{"formula": "Si3GeSn2 (100) surface", "sg": "Imm2, no. 44", "case": "4.1 Å film, hydrogen-capped", "xc": "PBE", "calculated direct gap Eg,dir [eV]": 1.425}
{"formula": "Sn2GeSe6", "sg": "C2/m, no. 12", "case": "ultrathin sheet, 2 layers", "xc": "r2SCAN+D3(BJ)", "calculated direct gap Eg,dir [eV]": 0.591}
{"formula": "ordered Ga0.5Sc0.5N (11-20) surface", "sg": "R3m, no. 160", "case": "6.6 Å film", "xc": "PBE", "calculated direct gap Eg,dir [eV]": 1.847}
{"formula": "ordered HgSe0.5Te0.5 (11-20) surface", "sg": "R3m, no. 160", "case": "9.0 Å film", "xc": "HSEsol", "calculated direct gap Eg,dir [eV]": 1.175}
{"formula": "ordered MoSe1.25S0.75", "sg": "Cm, no. 8", "case": "ultrathin sheet, 1 layer", "xc": "HSE06@PBE", "calculated direct gap Eg,dir [eV]": 1.994}
{"formula": "BiSbTe3", "sg": "R3m, no. 160", "case": "ultrathin sheet, 2 layers", "xc": "HSE06@PBE", "calculated direct gap Eg,dir [eV]": 0.731}
{"formula": "TiSiO4 (100) surface", "sg": "Cmmm, no. 65", "case": "9.4 Å film", "xc": "HSEsol", "calculated direct gap Eg,dir [eV]": 2.101}
{"formula": "KYF4", "case": "(11-20) slab, about 8 Å thick (on the ordered crystal's own axes)", "xc": "HSE06@PBE", "calculated direct gap Eg,dir [eV]": 8.459}
{"formula": "ordered W0.5Mo0.5Te2", "sg": "Cm, no. 8", "xc": "LDA", "calculated direct gap Eg,dir [eV]": 0.946}
{"formula": "Li2ClF", "sg": "P4/mmm", "case": "(110) surface, 9.5 Å film", "xc": "r2SCAN+D3(BJ)", "remark": "doubtful: the cells may differ in a second way, such as a distortion that only some of them made, so their differences needn't come from the stated change", "calculated direct gap Eg,dir [eV]": 7.182}
{"formula": "sinoite (Si2N2O)", "xc": "LDA", "calculated direct gap Eg,dir [eV]": 5.843}
{"formula": "In3P2As (010) surface", "sg": "Imm2, no. 44", "case": "12.6 Å film", "xc": "HSE06@PBE", "calculated direct gap Eg,dir [eV]": 1.348}
{"formula": "OsRuAs4 (110) surface", "sg": "P2/m, no. 10", "case": "5.3 Å film", "xc": "PBE", "calculated direct gap Eg,dir [eV]": 0.479}
{"formula": "2H-MoTe2", "sg": "P6_3/mmc, no. 194", "xc": "PBE", "calculated direct gap Eg,dir [eV]": 1.004, "experimental value": "smallest direct gap = 1.06 eV (roughly, as the A exciton's energy, at an unstated temperature, by spectroscopic ellipsometry, on exfoliated multilayer flakes)"}
{"formula": "GeSi2N4", "sg": "P21/m", "case": "(010) surface, 7.4 Å film", "xc": "PBEsol", "calculated direct gap Eg,dir [eV]": 0.999}
{"formula": "RuIn3", "sg": "P4_2/mnm, no. 136", "xc": "PBEsol", "calculated direct gap Eg,dir [eV]": 0.588}
{"formula": "tetragonal SrMoO4 (001) surface", "case": "9.1 Å film", "xc": "PBE0@PBE", "calculated direct gap Eg,dir [eV]": 6.241}
{"formula": "Cd2HgS2Se", "sg": "Cm, no. 8", "xc": "HSE06@PBE", "calculated direct gap Eg,dir [eV]": 1.148}
{"formula": "SrBiO2Cl (100) surface", "sg": "Cmcm, no. 63", "case": "8.5 Å film", "xc": "r2SCAN+D3(BJ)", "calculated direct gap Eg,dir [eV]": 2.055, "experimental value": "bulk SrBiO2Cl (Cmcm): band gap = 3.5 eV (powder)"}
{"formula": "SnSSe", "sg": "P6_3mc, no. 186", "case": "ultrathin sheet, 1 layer", "xc": "HSEsol", "calculated direct gap Eg,dir [eV]": 2.100}
{"formula": "Li2IrReO6", "sg": "R-3, no. 148", "xc": "HSE06@PBE", "calculated direct gap Eg,dir [eV]": 1.467}
{"formula": "CdPb3O4", "sg": "P4mm", "case": "sheet, 2 layers", "xc": "HSE06@PBE", "calculated direct gap Eg,dir [eV]": 2.534}
{"formula": "In4AlP4Sb (100) surface", "sg": "I-4, no. 82", "case": "18.7 Å film", "xc": "PBEsol", "calculated direct gap Eg,dir [eV]": 1.139}
{"formula": "Bi2Se3 (100) surface", "sg": "Pnma, no. 62", "case": "5.8 Å film", "xc": "HSE06", "calculated direct gap Eg,dir [eV]": 1.777, "experimental value": "bulk Bi2Se3 (tetradymite, R-3m): band gap = 0.27 eV (298 K)"}
{"formula": "zinc-blende ZnSe (110) surface", "sg": "F-43m, no. 216", "case": "10.0 Å film", "xc": "HSE06@PBE", "calculated direct gap Eg,dir [eV]": 2.806, "experimental value": "bulk ZnSe (zincblende, F-43m): band gap = 2.82 eV (0 K)"}
{"formula": "vacancy-ordered double perovskite Cs2TeCl6", "sg": "Fm-3m, no. 225", "xc": "r2SCAN", "calculated direct gap Eg,dir [eV]": 3.073}
{"formula": "In2AlP2As (11-20) surface", "sg": "P3m1, no. 156", "case": "6.2 Å film", "xc": "HSEsol", "calculated direct gap Eg,dir [eV]": 1.339}
{"formula": "Sb2SSeTe", "sg": "R3m, no. 160", "xc": "HSE06", "calculated direct gap Eg,dir [eV]": 0.774}
{"formula": "AuAlAsBr", "sg": "Cc", "case": "(010) surface, 13.7 Å film", "xc": "PBE", "calculated direct gap Eg,dir [eV]": 1.794}
{"formula": "ordered Mg0.5Hg0.5Se (11-20) surface", "sg": "R3m, no. 160", "case": "10.7 Å film", "xc": "r2SCAN", "calculated direct gap Eg,dir [eV]": 1.482}
{"formula": "orthorhombic GeSe", "case": "ultrathin sheet, 1 layer", "xc": "rev-vdW-DF2", "calculated direct gap Eg,dir [eV]": 1.146, "experimental value": "GeSe (Pnma): smallest direct gap = 1.52 eV (nanostructure, 4 layers, diffuse reflectance)"}
{"formula": "PbCdSeTe", "sg": "R3m", "xc": "revPBE", "calculated direct gap Eg,dir [eV]": 0.881}